According to LDA, brucite H2MgO2 (P-3m1) has an elastic stiffness coefficient c33 of 111 GPa, an elastic stiffness coefficient c44 of 37.0 GPa and an elastic stiffness coefficient c66 of 65.8 GPa. Measurements on H2MgO2 (P-3m1) find a C33 of 46.3 GPa (brucite, trigonal, single crystal, 300 K, Brillouin scattering) and a C44 of 21.7 GPa (brucite, trigonal, single crystal, 300 K, Brillouin scattering).
At the rev-vdW-DF2 level, Mn3O4 (I41/amd) shows an elastic stiffness coefficient c33 of 146 GPa, an elastic stiffness coefficient c44 of 42.8 GPa and an elastic stiffness coefficient c66 of 25.6 GPa.
At the BLYP level, tiemannite (HgSe) shows an elastic stiffness coefficient c33 of 43.5 GPa, an elastic stiffness coefficient c44 of 19.6 GPa and an elastic stiffness coefficient c66 of 19.6 GPa. When HgSe (F-43m) is measured, the C44 is 22.7 GPa (zinc blende, 292 K, ultrasound).
According to optB88-vdW, A15 GeV3 has an elastic stiffness coefficient c33 of 236 GPa, an elastic stiffness coefficient c44 of 42.1 GPa and an elastic stiffness coefficient c66 of 42.1 GPa. When it is measured, the C44 is 69.55 GPa (A15, single crystal, 298 K).
At the PBE0 level, spinel-type C4CdK2N4 shows an elastic stiffness coefficient c33 of 21.3 GPa, an elastic stiffness coefficient c44 of 3.1 GPa and an elastic stiffness coefficient c66 of 3.1 GPa.
According to r²SCAN, delta-Ni2Si has an elastic stiffness coefficient c33 of 362 GPa, an elastic stiffness coefficient c44 of 63.0 GPa and an elastic stiffness coefficient c66 of 79.3 GPa.
According to vdW-DF-cx, matlockite-type BaClF (P4/nmm) has an elastic stiffness coefficient c33 of 67.6 GPa, an elastic stiffness coefficient c44 of 21.1 GPa and an elastic stiffness coefficient c66 of 26.1 GPa. Experimentally, it has a C33 of 65.6 GPa (sound velocities), a C44 of 20.4 GPa (sound velocities) and a C66 of 23.8 GPa (sound velocities).
According to HSEsol, ClK has an elastic stiffness coefficient c33 of 44.6 GPa, an elastic stiffness coefficient c44 of 6.7 GPa and an elastic stiffness coefficient c66 of 6.7 GPa. Measurements on it find a C44 of 6.27 GPa (single crystal, 298 K, adiabatic).
At the revPBE+D3 level, monticellite (CaMgO4Si) (Pnma) shows an elastic stiffness coefficient c33 of 219 GPa, an elastic stiffness coefficient c44 of 61.2 GPa and an elastic stiffness coefficient c66 of 47.8 GPa.
At the r2SCAN+D3 level, franklinite (Fe2O4Zn) shows an elastic stiffness coefficient c33 of 251 GPa, an elastic stiffness coefficient c44 of 90.3 GPa and an elastic stiffness coefficient c66 of 90.3 GPa. In the lab, it shows a C44 of 75.9 GPa (single crystal, 0 K, ultrasound velocity).
According to optB86b-vdW, AlN3Ti4 MAX phase has an elastic stiffness coefficient c33 of 376 GPa, an elastic stiffness coefficient c44 of 164 GPa and an elastic stiffness coefficient c66 of 156 GPa.
According to r2SCAN0, post-perovskite CaO3Pt has an elastic stiffness coefficient c33 of 376 GPa, an elastic stiffness coefficient c44 of 79.6 GPa and an elastic stiffness coefficient c66 of 104 GPa.
At the r2SCAN0 level, zincblende BP shows an elastic stiffness coefficient c33 of 379 GPa, an elastic stiffness coefficient c44 of 207 GPa and an elastic stiffness coefficient c66 of 207 GPa. Experiment gives BP (F-43m) a C44 of 190 GPa (single crystal, picosecond interferometry at room temperature).
At the PBEsol level, chalcopyrite AgGaSe2 (I-42d) shows an elastic stiffness coefficient c33 of 70.8 GPa, an elastic stiffness coefficient c44 of 23.1 GPa and an elastic stiffness coefficient c66 of 29.0 GPa. When it is measured, the C33 is 70.7 GPa (inelastic neutron scattering), the C44 is 21.2 GPa (inelastic neutron scattering) and the C66 is 24.7 GPa (inelastic neutron scattering).
According to rVV10, orthorhombic NNaO2 (Imm2) has an elastic stiffness coefficient c33 of 73.8 GPa, an elastic stiffness coefficient c44 of 13.5 GPa and an elastic stiffness coefficient c66 of 9.1 GPa.
According to BLYP, Nb2CAs MAX phase (P63/mmc) has an elastic stiffness coefficient c33 of 313 GPa, an elastic stiffness coefficient c44 of 137 GPa and an elastic stiffness coefficient c66 of 96.2 GPa.
At the r2SCAN+D4 level, barite-type BaCrO4 shows an elastic stiffness coefficient c33 of 110 GPa, an elastic stiffness coefficient c44 of 2.9 GPa and an elastic stiffness coefficient c66 of 19.9 GPa.
At the rev-vdW-DF2 level, skutterudite As3Co (Im-3) shows an elastic stiffness coefficient c33 of 250 GPa, an elastic stiffness coefficient c44 of 78.2 GPa and an elastic stiffness coefficient c66 of 78.2 GPa.
According to SCAN, orthorhombic CdSb (Pbca) has an elastic stiffness coefficient c33 of 76.3 GPa, an elastic stiffness coefficient c44 of 14.4 GPa and an elastic stiffness coefficient c66 of 21.7 GPa.
According to MS2, orthorhombic F3MgNa (Pnma) has an elastic stiffness coefficient c33 of 129 GPa, an elastic stiffness coefficient c44 of 42.1 GPa and an elastic stiffness coefficient c66 of 46.7 GPa.
According to PBE, dwornikite (NiSO4·H2O) has an elastic stiffness coefficient c33 of 89.4 GPa, an elastic stiffness coefficient c44 of 33.2 GPa and an elastic stiffness coefficient c66 of 32.0 GPa.
According to RPBE, rocksalt IK has an elastic stiffness coefficient c33 of 17.1 GPa, an elastic stiffness coefficient c44 of 3.9 GPa and an elastic stiffness coefficient c66 of 3.9 GPa. As measured, it has a C44 of 3.69 GPa (single crystal, 300 K).
According to OFR2, hexagonal AlC3Ta4 (P63/mmc) has an elastic stiffness coefficient c33 of 429 GPa, an elastic stiffness coefficient c44 of 142 GPa and an elastic stiffness coefficient c66 of 165 GPa.
According to PBE, Li2O (Fm-3m) has an elastic stiffness coefficient c33 of 202 GPa, an elastic stiffness coefficient c44 of 55.2 GPa and an elastic stiffness coefficient c66 of 55.2 GPa. Experiment gives it a C44 of 59 GPa (300 K, inelastic neutron scattering).
According to optB86b-vdW, andradite (Ca3Fe2O12Si3) has an elastic stiffness coefficient c33 of 262 GPa, an elastic stiffness coefficient c44 of 75.3 GPa and an elastic stiffness coefficient c66 of 75.3 GPa. Experiment gives it a C44 of 85 GPa (andradite, garnet, single crystal, 298 K, 96 mol% andradite).
At the vdW-DF-cx level, β-HPd shows an elastic stiffness coefficient c33 of 232 GPa, an elastic stiffness coefficient c44 of 63.1 GPa and an elastic stiffness coefficient c66 of 63.1 GPa.
According to r²SCAN, hcp Mg has an elastic stiffness coefficient c33 of 75.6 GPa, an elastic stiffness coefficient c44 of 22.7 GPa and an elastic stiffness coefficient c66 of 19.7 GPa. When it is measured, the C33 is 59.4 GPa (hexagonal, single crystal), the C44 is 16.4 GPa (experimental value quoted from the AIP Handbook) and the C66 is 16.8 GPa ((C11-C12)/2 from experimental constants quoted from the AIP Handbook).
At the vdW-DF3-opt2 level, Ti2SnC MAX phase (P63/mmc) shows an elastic stiffness coefficient c33 of 271 GPa, an elastic stiffness coefficient c44 of 101 GPa and an elastic stiffness coefficient c66 of 92.6 GPa.
At the PBE level, cyanospinel C4K2N4Zn shows an elastic stiffness coefficient c33 of 24.4 GPa, an elastic stiffness coefficient c44 of 4.0 GPa and an elastic stiffness coefficient c66 of 4.0 GPa.
According to r2SCAN+D4, L12 Ni3Si has an elastic stiffness coefficient c33 of 359 GPa, an elastic stiffness coefficient c44 of 156 GPa and an elastic stiffness coefficient c66 of 156 GPa.
At the HSE06 level, dolomite C2CaMgO6 shows an elastic stiffness coefficient c33 of 114 GPa, an elastic stiffness coefficient c44 of 40.4 GPa and an elastic stiffness coefficient c66 of 68.1 GPa. When it is measured, the C33 is 112.8 GPa (ultrasonic) and the C44 is 39.8 GPa (dolomite, 298 K).
According to revTPSS, hexagonal Br3CsMn (P63/mmc) has an elastic stiffness coefficient c33 of 35.2 GPa, an elastic stiffness coefficient c44 of 2.5 GPa and an elastic stiffness coefficient c66 of 7.2 GPa. When it is measured, the C33 is 39.3 GPa (single crystal, 298 K, ultrasonic phase comparison) and the C44 is 2.9 GPa (single crystal, 298 K, ultrasonic phase comparison).